{"compound": "Bi8CdGe7Se20", "space_group": "#156", "method": "DFT-HSE06", "calculated E_gap [eV]": 0.94}
{"compound": "titanium tantalum carbide (TiTa2C2)", "space_group": "#15", "method": "DFT-r2SCAN", "volume per atom [Å³/atom]": 12.7}
{"compound": "GaSnSbO6", "space_group": "P42nm", "method": "the study of doping limits (r²SCAN, against HSE06's band edges)", "p-type dopability limit above the valence band edge [eV]": 2.26, "n-type doping limit below the conduction band minimum [eV]": -0.28}
{"compound": "strontium copper silicide (Sr2CuSi)", "space_group": "#38", "method": "DFT-r2SCAN", "formation energy [eV atom⁻¹]": -0.30}
{"compound": "erbium nickel silicide (Er4Ni3Si)", "space_group": "#25", "method": "DFT-r2SCAN", "mass per unit volume [g/cm3]": 9.17, "formation energy with respect to competing phases [meV per atom]": 30, "electronic DOS g(EF) [per eV per atom]": 0.63}
{"compound": "zirconium iron germanide (ZrFe3Ge2)", "space_group": "#191", "method": "DFT-r2SCAN", "volume per atom [Å³/atom]": 14.6}
{"compound": "tungsten molybdenum boride (WMoB)", "space_group": "#69", "system": "(111) surface", "method": "DFT-r2SCAN", "surface energy per unit area [J/m^2]": 3.27}
{"compound": "La3Ga4", "space_group": "Immm", "method": "DFT-r2SCAN", "B0 [GPa]": 56}
{"compound": "lithium lead oxide (Li2PbO3)", "space_group": "#15", "method": "DFT-r2SCAN", "B0 [GPa]": 92}
{"compound": "C27N27PdTi53", "space_group": "#1", "method": "DFT-r2SCAN", "total magnetic moment per atom [μB/atom]": 0.00}
{"compound": "indium gallium molybdenum oxide (InGa15Mo8O48)", "space_group": "#42", "system": "(100) surface", "method": "DFT-r2SCAN", "surface energy per unit area [J/m^2]": 0.74}
{"compound": "monoclinic BiMnO3", "space_group": "#15", "method": "DFT-HSE06", "calculated smallest direct gap [eV]": 0.42, "experimental value": "band gap 0.9 eV (monoclinic distorted perovskite, powder, soft X-ray emission and absorption)"}
{"compound": "nickel gallium silicide (Ni4Ga3Si)", "space_group": "#146", "system": "(21-31) surface", "method": "DFT-r2SCAN", "remark": "on the NiGa side of (21−31), with the saddle 0.36 eV below the gas", "r²SCAN barrier height Eb for dissociative chemisorption of gaseous H2 [eV]": 0}
{"compound": "mercury manganese chloride (HgMnCl4)", "space_group": "#166", "method": "DFT-HSE06", "calculated smallest direct gap [eV]": 3.39, "calculated band gap with SOC [eV]": 3.39}
{"compound": "silver tin selenide (Ag4SnSe5)", "space_group": "#87", "method": "r²SCANh", "formation energy [eV atom⁻¹]": -0.19}
{"compound": "O15SZn8", "space_group": "#146", "method": "r²SCANh", "volume per atom [Å³/atom]": 10.0}